First-principles data

According to MVS, USSe [Pnma] (ε_[100] = +0.5%, uniaxial) (remark: doubtful: the run may have ended in a false, metastable or unconverged electronic or spin state) has a magnetic moment of 0.67 Bohr magnetons per atom. Experiment gives unstrained USSe (Pnma) a saturation moment per atom of 0.3633 μB (2 K, SQUID magnetometry).

According to MS0, SiO2 (silica) [P21] (strained +3% in shear between [100] and [010]) has a hole conductivity effective mass (directional harmonic mean) of 3.280 m0, a strain energy of 1.241 meV atom⁻¹ and a τ_shear of 0.835 GPa.

According to PBEsol+DMFT, CrGa [Pm-3m] (ε_[111] = +1.6%, uniaxial) has a maximum PM-phase persistent d-shell moment of 2.923 μ_B and a maximum instantaneous local moment of a d shell of 3.327 μ_B.

At the DFT (LDA) level, Sn3CdO4 [Amm2] (at the lattice parameters of Sn3ZnO4) shows a calculated band gap of 0.00 eV.

At the DFT (r2SCAN) level, Sr2AgBi [P4/mmm] (ordering with P4/mmm symmetry, 67% of pairs unlike) shows a mass per unit volume of 6.284 g/cm3 and a mean distance to the closest neighbouring atom of 3.485 Å.

At the PET-OMAD-S+D3(BJ) (machine-learned potential) level, chalcopyrite silver indium telluride shows a ΔEf of -0.10 eV atom⁻¹. Experiment gives it a formation enthalpy of -115 kJ/mol (at 298 K, by electromotive force measurements).

According to DFT (r2SCAN), ordered PbTe0.5S0.5 [P4/mmm] has a mass per unit volume of 7.657 g/cm3, a mean distance to the closest neighbouring atom of 3.145 Å, a unit-cell edge length a of 4.447 Å, a c-axis lattice parameter of 6.294 Å and a Pb-site bond length averaged over the 6 nearest neighbours of 3.145 Å.

At the PBEsol+SOC level, hematite (iron(III) oxide) shows a magnetic moment of 1.44 Bohr magnetons per atom. Measurements on it find a saturation moment per atom of 0.002 μB (α (hematite), in a saturating field, along perpendicular to [111], weak ferromagnetic moment of canted antiferromagnet).

At the rMS-RPBEl level, ordered Hf0.5Zr0.5Pd6In [I4/mmm] shows a DOS near EF (about ±0.4 eV) of 0.466 states/eV per atom.

At the DFT (PBEsol) level, KHI2 [R-3m] shows an effective mass of electrons of 0.45 m0.

At the PBEsol+D3(BJ) level, tetragonal CHN (at 2 GPa) (remark: doubtful) shows a hole conductivity effective mass (directional harmonic mean) of 2.419 m0.

According to DFT (r2SCAN), MgCdAgInS4 [Cm] (strained +1.8% in shear between [001] and [010]) has a 50th-percentile optical transition energy of 6.116 eV, a strain energy of 0.398 meV atom⁻¹ and a τ_shear of 0.295 GPa.

At the hybrid DFT (HSE06) level, ordered InGaSn0.5Ge0.5S3 [Amm2] shows a calculated band gap of 0.00 eV.

At the PBEsol+SOC level, CrMnSe4 [C2/m] shows a calculated band gap of 0.00 eV.

At the SevenNet-0 (machine-learned potential) level, Ca2Bi2O7 [C2/m] shows a ΔEf of -1.63 eV atom⁻¹.

At the DFT (r2SCAN) level, TaRhCu2Ni2 [Imm2] shows a mean atomic volume of 12.2 Å^3/atom.

At the rVV10 level, ordered NbSnS3.5Se0.5 [P3m1] shows a DOS near EF (about ±0.4 eV) of 0.513 states/eV per atom.

At the rev-vdW-DF2 level, ordered TiI2.5Br0.5 [Amm2] ((001) biaxial strain, ε = +1%) shows a DOS near EF (about ±0.2 eV) of 0.700 states/eV per atom, a strain energy of 0.445 meV atom⁻¹ and an average in-plane stress (tensile positive) of 0.364 GPa.

At the DFT (r2SCAN) level, Fe2Ni9As [P4/mmm] (at 5 GPa) shows a DOS near EF (about ±0.4 eV) of 0.657 states/eV per atom, a spin polarization ratio near the Fermi energy of -51.29 % and a largest atomic spin magnetic moment of 3.176 μ_B.

According to rMS-RPBEl, ordered PbCd0.5Zn0.5Se2 [Pm] (remark: doubtful: it includes the strain energy of another functional's geometry) has a ΔEf of -0.44 eV atom⁻¹.

At the r2SCAN+rVV10 level, 1T-zirconium ditelluride [P-3m1] shows a calculated band gap of 0.00 eV.

According to rev-vdW-DF2, CuCN (copper(I) cyanide) [P6mm] has a calculated minimum vertical band gap of 1.597 eV.

According to DFT (LDA), MgC2 [P42/mnm] has an onset of the high-absorption region (α ≥ 10/μm) of 4.526 eV, a R at 589 nm of 16.06 %, a real part of the complex refractive index at 589 nm of 2.337, an absorption index k at 589 nm of 0.000, a real part of the complex refractive index at 193 nm of 1.713 and an absorption index k at 193 nm of 2.104.

At the DFT (LDA) level, SrScS2 [R-3m] shows a mean atomic volume of 20.4 Å^3/atom.